Calculated properties

DFT (PBEsol) gives HfSn₂O₆ [P-31m] (under uniaxial strain of +2.4% in the [0001] direction) a cell volume per atom of 12.2 A^3/atom.
DFT (PBEsol) gives Na₄KH₅ [R-3m] an orientationally averaged effective hole mass (harmonic average) of 1.744 m_0, a VRH shear modulus G of 16.79 GPa, an E_VRH of 39.86 GPa, a c11 of 42.24 GPa and a c12 of 11.33 GPa.
DFT-LDA gives Heusler HfNi₂Al [Fm-3m] a DOS near E_F (about ±0.2 eV) of 0.712 states/eV per atom and an average v_F of 3.850 10⁵ m/s.
DFT-LDA predicts that Sn₂HfSiO₈ [C2/m] has a computed minimum direct energy gap of 2.192 eV.
DFT (PBEsol) predicts that RuAuSn₄ [P4/mmm] has a lowest Γ-point phonon frequency excluding acoustic modes (imaginary reported as negative) of 72.40 cm-1.
DFT (PBEsol) gives MgZn₂Te₃ [P3m1] a lowest Γ-point phonon frequency excluding acoustic modes (imaginary reported as negative) of 33.84 cm-1.
PET-OMat-S (machine-learned potential) predicts that Ni3Pb [Pm-3m] (on the lattice of Pt3Pb) (remark: without LO-TO splitting) has a highest-frequency Γ mode without LO–TO splitting of 100 cm-1.
DFT (PBEsol) gives baddeleyite-type titanium dioxide [P2₁/c] ((001)-plane biaxial strain: +3%) a lowest Γ-point phonon frequency excluding acoustic modes (imaginary reported as negative) of 129.0 cm-1.
r2SCAN meta-GGA gives Ba₃CaAu [Pm-3m] a cell volume per atom of 53.9 A^3/atom.
PBEsol+U gives titanium orthosilicate [I-4m2] (remark: doubtful) an orientationally averaged effective hole mass (harmonic average) of 1.611 m_0.
r2SCAN meta-GGA gives Mg₂SeS₃ [Pm] a cell volume per atom of 21.6 A^3/atom.
WC gives MnPdNi₂ [C2/m] a DOS near E_F (about ±0.4 eV) of 1.117 states/eV per atom, a spin polarisation near the Fermi level of 1.82 % and a maximum local spin moment of 3.450 Bohr magnetons.
HISS predicts that CsBrI2 [R-3m] has a computed minimum direct energy gap of 2.906 eV.
DFT (PBEsol) gives Li2TiO3 [Cmmm] a lowest Γ-point phonon frequency excluding acoustic modes (imaginary reported as negative) of -125.9 cm-1, an average electronic part of the relative permittivity of 5.012 and an orientationally averaged refractive index in the long-wavelength limit of 2.239.
DFT (PBEsol) predicts that AgZnAsO4 [I-4] has an E_form of -1.08 eV per atom.
r2SCAN meta-GGA predicts that ZrCdGa₂ [P4/mmm] (remark: without LO-TO splitting) has a highest-frequency Γ mode without LO–TO splitting of 213 cm-1.
MVS gives MoNi [Pmma] (remark: doubtful) an average v_F of 3.337 10⁵ m/s.
r2SCAN meta-GGA predicts that Nb₂MoRu₄Ir [P4/mmm] has a cell volume per atom of 14.9 A^3/atom.
PET-MAD-S 1.6 (machine-learned potential) gives V₄Rh₄ZnIn₃ [I4mm] a cell volume per atom of 15.8 A^3/atom.
r²SCAN+rVV10 gives MnP [Cmcm] a cell volume per atom of 11.2 A^3/atom. Measurements on MnP (Pnma) find a volume of 12.34 Å³/atom (diffraction).
PET-OMAD-S (machine-learned potential) predicts that SrTl [Pm-3m] (remark: without LO-TO splitting) has a highest-frequency Γ mode without LO–TO splitting of 90 cm-1.
r2SCAN meta-GGA predicts that Mo [Im-3m] (+0.8% biaxial strain in the (111) plane) has a cell volume per atom of 15.8 A^3/atom. Measurements on unstrained Mo (Im-3m) find a volume of 15.58 Å³/atom (diffraction).
PET-OMAD-S (machine-learned potential) gives MgAg2Cu [I4/mmm] (+2.4% biaxial strain in the (110) plane, other dimensions held) (remark: without LO-TO splitting) a highest-frequency Γ mode without LO–TO splitting of 248 cm-1.
HSE06 hybrid DFT gives VPt [Pm-3m] a computed bandgap of 0.00 eV.